Simulation summary

With r²SCAN, we obtain for ZrSc₂Pt₃Pd₃In₃ [Imm2] (-2% (100) biaxial strain) a lattice constant a of 4.731 Å, a length of lattice vector b of 13.64 Å, a lattice constant c of 6.421 Å, a volumetric mass density of 11.46 g/cm^3, an average nearest-neighbor distance of 2.771 Å and a shortest Pt–neighbor distance in the first coordination shell of 2.769 Å.
With HSE, we obtain for Cd3Zn3S2Se4 [P3m1] (+1.6% uniaxial strain along [1-100]) a lattice constant a of 4.155 Å, a lattice constant c of 20.31 Å, a volumetric mass density of 5.051 g/cm^3, an average nearest-neighbor distance of 2.483 Å, a shortest Cd–neighbor distance in the first coordination shell of 2.535 Å and a maximum distance from Cd to its first-shell neighbors of 2.658 Å.
With r²SCAN, we obtain for Ac₂Lu₂Te₅S [Cm] (-2.4% (010) biaxial strain) a lattice constant a of 13.62 Å, a length of lattice vector b of 4.377 Å, a lattice constant c of 10.72 Å, a volumetric mass density of 7.664 g/cm^3, an average nearest-neighbor distance of 2.972 Å and a shortest Te–neighbor distance in the first coordination shell of 2.870 Å.
With r²SCAN, we obtain for CaIn₂Ge₂ [P3̄m1] a lattice constant a of 4.441 Å, a lattice constant c of 7.337 Å, a volumetric mass density of 5.497 g/cm^3 and an average nearest-neighbor distance of 2.791 Å.
Calculations on CrB-type NbB [Cmcm] (-1.6% (001) biaxial strain) with r²SCAN yield a lattice constant a of 3.246 Å, a length of lattice vector b of 8.604 Å, a lattice constant c of 3.194 Å, a volumetric mass density of 7.724 g/cm^3, an average nearest-neighbor distance of 2.146 Å and a shortest B–neighbor distance in the first coordination shell of 1.897 Å. Experimentally, NbB (Cmcm) has a = 3.297, b = 8.722, c = 3.165 Å (on the paper's own axes). Experimentally, unstrained NbB (δ, orthorhombic, Cmcm) has a density of 7.57 g/cm³ (theoretical density from lattice).
Calculations on MgCdS2 [C2/m] with GGA-PBEsol yield a lattice constant a of 6.812 Å, a length of lattice vector b of 3.934 Å, a volumetric mass density of 3.490 g/cm^3, an average nearest-neighbor distance of 2.378 Å and a mean Cd–neighbor distance (2 nearest neighbors) of 2.305 Å.
With r²SCAN, we obtain for TaCr₂Mn [F4̄3m] (+2.4% (111) biaxial strain) a lattice constant a of 5.936 Å, a volumetric mass density of 10.81 g/cm^3, an average nearest-neighbor distance of 2.474 Å, a shortest Cr–neighbor distance in the first coordination shell of 2.456 Å, a maximum distance from Cr to its first-shell neighbors of 2.608 Å and a (111) out-of-plane strain of -2.333 %.
Calculations on SrCaAu₂P₂ [Imm2] with GGA-PBEsol yield a lattice constant a of 4.260 Å, a length of lattice vector b of 16.30 Å, a lattice constant c of 7.395 Å, a volumetric mass density of 7.550 g/cm^3 and an average nearest-neighbor distance of 2.688 Å.